DFT results

Ga$_{6}$Te$_{3}$Se$_{2}$S (Cm, #8)
functional: r²SCAN+D3(BJ)
unit-cell parameter a: 16.74 Å
lattice parameter b: 3.900 Å
lattice parameter c: 12.33 Å

ordered Hf$_{0.25}$Zr$_{0.75}$As$_{0.0625}$P$_{0.9375}$ (I4/mmm, #139)
functional: r2SCAN
unit-cell parameter a: 10.57 Å
lattice parameter c: 10.57 Å

intermetallic MgCe$_{2}$Cu$_{2}$ (P4/mbm, #127)
functional: PBEsol
unit-cell parameter a: 7.687 Å
lattice parameter c: 3.619 Å
crystal density: 6.704 g/cc
average nearest-neighbor distance ⟨d$_{NN}$⟩: 2.808 Å
separation of the closest pair of atoms: 2.619 Å
experiment: a = 7.874, c = 3.872 Å (X-ray diffraction)

intermetallic Ba$_{2}$Hg (I4/mmm, #139), Ga substituting for Hg, 1 out of 9
functional: r2SCAN
unit-cell parameter a: 4.212 Å
lattice parameter c: 15.42 Å
mean distance between the dopant and its 8 nearest neighbours: 3.511 Å
change in cell volume per atom: -0.439 %

rubidium nickel oxide Rb$_{3}$NiO$_{2}$ (P4$_{2}$/mnm, #136), Co substituting for Ni, 1 out of 4
functional: HSE06
unit-cell parameter a: 6.298 Å
lattice parameter c: 7.419 Å
mean distance between the dopant and its 2 nearest neighbours: 1.752 Å
change in cell volume per atom: 0.312 %

intermetallic Nb$_{3}$Cr (Fm$\bar{3}$m, #225)
functional: r2SCAN
unit-cell parameter a: 6.389 Å

Cs2KZrOF5 (I4mm)
functional: r2SCAN
unit-cell parameter a: 6.555 Å
lattice parameter c: 9.344 Å

titanium molybdenum silicide Ti$_{2}$Mo$_{3}$Si$_{4}$ (P2$_{1}$/c, #14), In substituting for Si (next to 4 Mo, 1 Si and 4 Ti), 1 out of 16
functional: r2SCAN
unit-cell parameter a: 6.631 Å
lattice parameter b: 6.657 Å
lattice parameter c: 6.458 Å
mean distance between the dopant and its 9 nearest neighbours: 2.770 Å
change in cell volume per atom: 1.867 %

intermetallic VAl$_{12}$ (Im$\bar{3}$, #204), Ge substituting for Al, 1 out of 24
functional: r2SCAN
unit-cell parameter a: 7.520 Å
mean distance between the dopant and its 11 nearest neighbours: 2.815 Å
change in cell volume per atom: -0.205 %

K2P3 (Fmmm)
functional: HSE06
unit-cell parameter a: 8.668 Å
lattice parameter b: 9.393 Å
lattice parameter c: 14.38 Å
experiment: a = 8.551, b = 9.29, c = 14.148 Å (single crystal, 100 K, single-crystal X-ray diffraction, on the paper's own axes)

rock-salt hafnium mononitride (Fm$\bar{3}$m, #225)
functional: r2SCAN
unit-cell parameter a: 4.526 Å
experiment: a = 4.52 Å (experimental value quoted from Structure Reports)

intermetallic Au$_{5}$CuBi (P4/mmm, #123), Ag substituting for Cu, 1 out of 4
functional: r2SCAN
unit-cell parameter a: 3.983 Å
lattice parameter c: 8.721 Å
mean distance between the dopant and its 12 nearest neighbours: 2.889 Å
change in cell volume per atom: 1.020 %

hafnium tantalum niobium nitride HfTa$_{2}$Nb$_{3}$N$_{6}$ (P$\bar{6}$m2, #187)
functional: r2SCAN
unit-cell parameter a: 2.987 Å
lattice parameter c: 16.73 Å

indium cobalt fluoride InCoF$_{6}$ (R$\bar{3}$, #148)
functional: r2SCAN
unit-cell parameter a: 5.103 Å
lattice parameter c: 13.91 Å

ordered Sn$_{0.5}$Ge$_{0.25}$Si$_{0.25}$ (I2$_{1}$2$_{1}$2$_{1}$, #24), Sb substituting for Si, x_Sb = 12.5%
functional: r2SCAN
unit-cell parameter a: 6.128 Å
lattice parameter b: 6.137 Å
lattice parameter c: 12.13 Å
mean distance between the dopant and its 4 nearest neighbours: 2.757 Å
change in cell volume per atom: 2.769 %

cobalt indium oxide Co$_{4}$InO$_{8}$ (F$\bar{4}$3m, #216), Ir substituting for Co, 1 out of 8
functional: r2SCAN
unit-cell parameter a: 8.231 Å
mean distance between the dopant and its 6 nearest neighbours: 2.007 Å
change in cell volume per atom: 3.040 %